DFT results

* Cs2AgAuTiS4 [C222], at 1.5 GPa: WC cell volume per atom 25.5 Å3/atom
* In2GaAl3N6 [No. 157]: DFT-PBEsol polycrystalline transverse sound velocity 4.061 km/s, θD from the mean sound velocity 585.8 K
* LaLu2Zn [P4mm]: DFT-PBEsol θD from the mean sound velocity 203.0 K
* orthorhombic SiS2 [No. 72]: MACE-MPA-0+D3(BJ) (machine-learned potential) cell volume per atom 24.2 Å3/atom [expt.: volume = 24.65 Å³/atom (diffraction)]